{"compound": "TiPtTe4", "space_group": "P2/m, no. 10", "method": "PET-OMat-S (machine-learned potential)", "remark": "doubtful: it includes the strain energy of another functional's geometry", "formation energy from the elements [eV atom⁻¹]": -0.44}
{"compound": "KLaSn2Te6", "space_group": "P4/mmm, no. 123", "method": "PET-OMAD-S (machine-learned potential)", "elastic constant C11 [GPa]": 36.72, "elastic constant C12 [GPa]": 36.33, "elastic constant C13 [GPa]": 24.79, "elastic constant C33 [GPa]": 56.86, "elastic constant C44 [GPa]": 0.06}
{"compound": "Be2Zn2STe3", "space_group": "Cm", "method": "PET-OMAD-S (machine-learned potential)", "formation energy from the elements [eV atom⁻¹]": -0.48}
{"compound": "GaS (gallium(II) sulfide)", "space_group": "F-43m, no. 216", "method": "PBE+D3(BJ)", "volume [A^3/atom]": 24.7, "measured": "GaS (P63/mmc): volume 21.57 Å³/atom (diffraction)"}
{"compound": "GaAl2PAs2", "space_group": "Imm2, no. 44", "system": "on the lattice of InAl2PAs2", "method": "PBE", "remark": "doubtful", "static k value": 13.5}
{"compound": "AlInGa6Sb8", "space_group": "F-43m", "system": "+2% biaxial strain in the (110) plane", "method": "r2SCAN", "volume [A^3/atom]": 30.6}
{"compound": "alpha-GeTe", "space_group": "R3m", "method": "r2SCAN", "volume [A^3/atom]": 27.7, "measured": "GeTe (Fm-3m): volume 27.16 Å³/atom (diffraction)"}
{"compound": "Au3La", "space_group": "Fm-3m, no. 225", "system": "on the lattice of Mg3La", "method": "PBEsol+SOC", "avg. Fermi velocity v_F [10⁵ m/s]": 7.082}
{"compound": "CdMn2O4", "space_group": "Fddd", "method": "revPBE", "highest spin moment of any atom [μ_B]": 3.152}
{"compound": "NbSbO5", "space_group": "Cc, no. 9", "system": "-2.4% biaxial strain in the (001) plane, other dimensions held", "method": "TPSS", "computed min. direct gap [eV]": 2.592}
{"compound": "ZrMoN2", "space_group": "P-3m1, no. 164", "system": "+1.5% biaxial strain in the (11-20) plane", "method": "r2SCAN+D3(BJ)", "computed energy band gap [eV]": 0.00}
{"compound": "ordered MoS0.25Se1.75", "space_group": "P3m1, no. 156", "system": "+0.5% biaxial strain in the (0001) plane", "method": "HSE06@PBE", "computed min. direct gap [eV]": 1.547}
{"compound": "CaPbHfTiO6", "space_group": "P-42c", "method": "revPBE", "remark": "doubtful: it includes the strain energy of another functional's geometry", "ΔE relative to the I-4 configuration [meV per atom]": 9.200}
{"compound": "La2TaAsO8", "space_group": "Cm, no. 8", "system": "-3% biaxial strain in the (001) plane, other dimensions held", "method": "PBEsol", "remark": "doubtful", "strain-induced change in total energy [meV per atom]": 23.40}
{"compound": "rosiaite-type lead metaantimonate", "system": "+1.5% biaxial strain in the (11-20) plane", "method": "PBE", "volume [A^3/atom]": 15.4, "measured": "unstrained PbSb2O6 (P-31m): volume 14.49 Å³/atom (diffraction)"}
{"compound": "ordered W0.875Mo0.125", "space_group": "P-4m2, no. 115", "system": "+1.5% uniaxial strain along [110]", "method": "GFN1-xTB (tight binding)", "volume [A^3/atom]": 17.9}